Calculated properties

Ga2 Ir1 [Fm-3m]
functional: DFT-LDA
average volume per atom: 16.4 Å^3/atom
expt.: Ga2 Ir1 (Cmcm): volume 15.32 Å³/atom (diffraction)

4H-SnS2
functional: r2SCAN+D3(BJ)
average volume per atom: 23.0 Å^3/atom

Ta3Nb5Pt2 [Amm2]
functional: MS1
average volume per atom: 17.1 Å^3/atom

CdZn3O4 [P-4m2]
functional: SCAN0
average volume per atom: 12.7 Å^3/atom

Tl2Ga2SSe3 [R3m]
functional: rVV10
average volume per atom: 27.8 Å^3/atom

Mg3 Se4 V1 [P-43m]
functional: r2SCAN meta-GGA
average volume per atom: 28.3 Å^3/atom

NbNi3 [Pmmn], +1.6% biaxial strain in the (010) plane
functional: BLYP
average volume per atom: 13.2 Å^3/atom
expt.: unstrained NbNi3 (Pmmn): volume 12.44 Å³/atom (diffraction)

Li2PtH6 [Fm-3m], +2.4% biaxial strain in the (001) plane
functional: r2SCAN meta-GGA
average volume per atom: 8.6 Å^3/atom